Compound & Space group & Case & Functional & Calculated E_gap [eV] & expt. \\
\hline
Zr2Co3Ni3 & Pmmm, orthorhombic & - & PBEsol+DMFT & 0.00 & - \\
Hf2Pd3Ag & P4mm, tetragonal & (110) facet, 4.8 Å thin film & HSE06 & 0.00 & - \\
Sr2Ti2As2OF2 & I4/mmm, tetragonal & (100) facet, 8.0 Å thin film & LDA & 0.19 & - \\
ordered Ga0.4Al0.6As0.4Sb0.6 & R3m, rhombohedral & (11-20) facet, 4.2 Å thin film & HSE06 & 2.11 & - \\
L12 Ag3Au & Pm-3m, cubic & - & optB88-vdW & 0.00 & - \\
Mn2HfZr2S8 & C2/m & - & GAM & 0.72 & - \\
PbBi2Te4 & C2/m, monoclinic & - & HSE06 & 1.07 & PbBi2Te4 (R-3m): band gap = 0.23 eV (an indirect gap, at 17 K, by angle-resolved photoemission, on a single crystal) \\
Bi2Te3 & R3m & sheet, 2 layers & rVV10 & 0.45 & Bi2Te3 (rhombohedral tetradymite, R-3m): band gap = 0.14 eV (film, 10 layers, 300 K, ARPES) \\
TaMnGe & P-62m, hexagonal & (10-10) facet, 5.6 Å thin film & HSE06 & 0.00 & - \\
SrAg2Al2 & P4/nmm, tetragonal & - & r2SCAN & 0.00 & - \\
LaAsS & Pnma & (010) surface, 9.8 Å film & HSE06 & 0.00 & - \\
ordered InAlTe2.5S0.5 & Cm, monoclinic & - & r²SCAN+D3(BJ)-ATM & 0.79 & - \\
Pd3Te2 & Cmcm, orthorhombic & (110) facet, 7.4 Å thin film & PBEsol & 0.00 & - \\
BaCu2InS4 & I-42m, tetragonal & - & LDA & 0.00 & - \\
BeCu2Br4 & I-42m, tetragonal & (100) facet, 14.0 Å thin film & r²SCAN+SOC & 2.49 & - \\
BaGaAlTe4 & P4/nbm, tetragonal & (100) facet, 4.2 Å thin film & HSE12 & 2.92 & - \\